First-principles data

formula	symmetry	system	theory	remark	result	expt.
SnGeSi	C2/m	-0.5% biaxial strain in the (001) plane	GFN1-xTB (tight binding)	-	cell volume per atom 25.6 Å^3/atom	-
rhombohedral ZrTaC2	R-3m	+1% uniaxial strain along [0001]	DFT (PBE)	-	electronic DOS in a window of about ±0.2 eV centered on the Fermi energy 0.281 states/eV per atom; mean carrier speed at the Fermi energy 7.383 10⁵ m/s	-
tetragonal Cu2GaInSe4	I-4	+2.4% biaxial strain in the (001) plane	DFT (PBEsol)	-	relative change in the (001) interplanar spacing -3.083 %	-
1T-PdSe2	-	-	DFT (LDA)	-	electronic DOS in a window of about ±0.2 eV centered on the Fermi energy 0.427 states/eV per atom; energy per atom referenced to the Pbca structure -40.81 meV atom⁻¹	-
PbC3	P-4m2	-	DFT (PBE)	-	cell volume per atom 12.3 Å^3/atom	-
monoclinic Sc2YN3	C2/m	-	PET-OMAD-S (machine-learned potential)	-	cell volume per atom 12.2 Å^3/atom	-
tetragonal AgPb4O4Cl	P4/n	-	rev-vdW-DF2	-	theoretical band gap E_g 2.17 eV	-
wurtzite BP	-	-	HSE06@PBE	-	theoretical band gap E_g 1.76 eV	BP (F-43m): band gap 2.0 eV (300 K)
orthorhombic TaTiO4	Cmmm	-0.75% biaxial strain in the (100) plane	WC	-	magnetic moment 0.10 Bohr magnetons per atom	-
tetragonal VNi3	I4/mmm	on the lattice of VPd3	DFT (PBEsol)	-	electronic DOS in a window of about ±0.2 eV centered on the Fermi energy 0.968 states/eV per atom; mean carrier speed at the Fermi energy 2.047 10⁵ m/s; maximum atom-resolved spin moment 0.000 μ_B	-
trigonal Al3PAs2	P3m1	-	DFT (PBEsol)	-	compression modulus 77 GPa	-
Y2Mn2O7	Fd-3m	-0.75% uniaxial strain along [001]	DFT (PBEsol)	-	maximum atom-resolved spin moment 2.478 μ_B; E_strain 0.554 meV atom⁻¹; uniaxial stress (+ tensile, − compressive) -2.140 GPa	-
rhombohedral Sn5Si9	R3m	-2.4% uniaxial strain along [11-20]	DFT (PBE)	-	cell volume per atom 25.3 Å^3/atom	-
tetragonal TiTaNbIr9	P4mm	-	MACE-MPA-0 (machine-learned potential)	-	C44 222.5 GPa; Hill-averaged Poisson ratio 0.264; polycrystalline P-wave velocity 5.724 km/s; polycrystalline shear wave velocity 3.239 km/s; θ_D from the mean sound velocity 435.0 K	-
rhombohedral AuCu4	R-3m	-	PET-OMAD-S (machine-learned potential)	-	heat of formation 0.06 eV per atom	-
cubic Ge5C3	P-43m	+2% uniaxial strain along [001]	GFN1-xTB (tight binding)	-	lowest ω_opt(Γ) (< 0 if imaginary) 113.5 1/cm	-
trigonal TaMoS2Te2	P3m1	-	LAK	doubtful: it includes the strain energy of another functional's geometry	heat of formation -0.61 eV per atom	-
orthorhombic Ga3PAs2	Imm2	-	PBE+D4	-	directional harmonic mean hole mass ⟨1/m_h*⟩⁻¹ 0.085 m_0	-
orthorhombic Na2NiO2	Immm	+1% uniaxial strain along [100]	PET-MAD-S 1.6 (machine-learned potential)	without LO-TO splitting	ω_max(Γ) 618 1/cm	-
trigonal PbZnSSe	P3m1	at 2 GPa	DFT (PBE)	-	a-axis lattice constant 4.060 Å; c-axis length 23.29 Å; density 5.750 g/cm³; avg. NN distance r_NN 2.536 Å	-
33R-SiC	R3m	-0.8% uniaxial strain along [0001]	hybrid DFT (HSE06)	-	theoretical direct band gap 4.131 eV	unstrained SiC (3C, F-43m): smallest direct gap 6.0 eV (298 K)
rhombohedral Li4CoCuIn2	R3m	-	DFT (PBEsol)	-	cell volume per atom 14.7 Å^3/atom	-
hexagonal BaTiTe3	P6_3/mmc	+1% biaxial strain in the (0001) plane	PET-MAD-S 1.6 (machine-learned potential)	-	cell volume per atom 32.5 Å^3/atom	-
tetragonal MnZnTe2	P-4m2	-	hybrid DFT (HSE06)	-	maximum atom-resolved spin moment 4.366 μ_B	-
monoclinic NbWAs2P2	Cm	-1.5% uniaxial strain along [001]	PET-OMat-S (machine-learned potential)	-	E_strain 2.935 meV atom⁻¹; uniaxial stress (+ tensile, − compressive) -3.647 GPa	-
tetragonal La2TiRuO6	P4/mmm	-	CHGNet 0.3.0 (machine-learned potential)	-	cell volume per atom 12.6 Å^3/atom	-
rhombohedral CoRu	R-3m	-	DFT (LDA)	not the ground state	electronic DOS in a window of about ±0.2 eV centered on the Fermi energy 1.378 states/eV per atom; mean carrier speed at the Fermi energy 4.079 10⁵ m/s	-
PrNi2B2C	I4/mmm	-	DFT (PBE)	-	magnetic moment 0.34 Bohr magnetons per atom	-
Au4In7Bi	Amm2	-	PET-OMat-S (machine-learned potential)	-	compression modulus 47 GPa	-
tetragonal CaSnZr2S6	P4/mmm	-	DFT (PBE)	without LO-TO splitting	ω_max(Γ) 427 1/cm	-
monoclinic PtPd3SiGe3	Pm	-2% biaxial strain in the (001) plane	MS2	-	theoretical band gap E_g 0.00 eV	-
monoclinic As2Se3	C2/m	-	PBE+D3(BJ)	-	lowest ω_opt(Γ) (< 0 if imaginary) 53.97 1/cm	-